According to BEEF-vdW, La3PuBr12 (P-6) has a largest spin moment on one atom of 5.046 μB.
At the PBEsol level, the (100) surface of Th2Pd2In (P4/mbm) (t_film = 11.7 Å) shows a theoretical band gap of 0.0 eV.
According to PBEsol, NaAgC2 (P4/mmm) has a theoretical smallest direct gap of 1.542 eV.
According to LDA, a 2D form of 2H-cadmium diiodide (1-layer) has an ionization energy of 6.4 eV.
At the optPBE-vdW level, Pt-site Pd (site 3 of 4) in Fe2CoPt3 (P4/mmm) (with 16.7% palladium) shows a density of states within about 0.4 eV of the Fermi level of 0.933 states/eV per atom, a spin polarisation near the Fermi level of -44.93 %, a net spin moment of the cell of 16.93 μB and a largest spin moment on one atom of 2.827 μB.
At the r²SCAN level, the (10-10) surface of Au5In2Sb2 (P-3m1) (t_film = 14.2 Å) shows a mean distance to the nearest neighbour of 2.792 Å, a distance between the film's outermost nuclei of 12.78 Å and a shortest distance between two atoms of 2.739 Å.
At the HSE06 level, the (110) surface of ordered LaIn0.5Ga0.5 (Fm-3m) (t_film = 13.5 Å) shows a theoretical band gap of 0.0 eV.
At the N12 level, Pt-site Ir in Ti3Pt (Pm-3n) (1 out of 8) shows a density of states within about 0.4 eV of the Fermi level of 1.284 states/eV per atom.
According to PBEsol, the (001) surface of Na2Cu2ZrS4 (C2/m) (t_film = 6.5 Å) has an ionization energy of 2.6 eV.
At the r²SCAN level, ordered Zr0.5Ti0.5AsTe (Imm2) shows a volume of 22 Å³/atom.
At the r²SCAN level, In substituting for Zn in Sr2ZnNSb (P21/m) (1 in 8) shows a lattice constant a of 7.119 Å, a lattice constant b of 4.211 Å, a lattice constant c of 8.903 Å, a mean distance from the doped site to its nearest neighbour of 2.103 Å and a change in volume per atom of 1.309 %.
As measured, MnNi3 (Pm-3m) has an ordered moment of 3.5 μB (for Mn, roughly). At the PBEsol level, Cu3Au-type MnNi3 shows a density of states within about 0.4 eV of the Fermi level of 1.143 states/eV per atom, a spin polarisation near the Fermi level of 17.28 % and a largest spin moment on one atom of 3.038 μB.
According to PBEsol, the (110) surface of BaIrIn2 (Cmcm) (4.1 Å film) (remark: doubtful) has a work function of 3.4 eV.
At the PET-OMAD-S (machine-learned potential) level, a neutral Ag monovacancy in AgAl2Te4 (P-42m) (28-atom host supercell, chemical potentials taken from the elemental phases) shows a defect formation energy of 0.0 eV.
At the PET-MAD-S 1.6 (machine-learned potential) level, IrSnSe (P2_1/c) shows a shear modulus (Hill average) of 66.66 GPa, a Young's modulus (Hill average) of 167.7 GPa, a Poisson's ratio (Hill average) of 0.258, a longitudinal speed of sound in a polycrystal of 4.389 km/s, a transverse speed of sound in a polycrystal of 2.507 km/s and an elastic Debye temperature of 303.8 K.
According to PBEsol, the (10-10) surface of ZrCoGa (P-62m) (t_film = 7.9 Å) has a work function of 4.1 eV.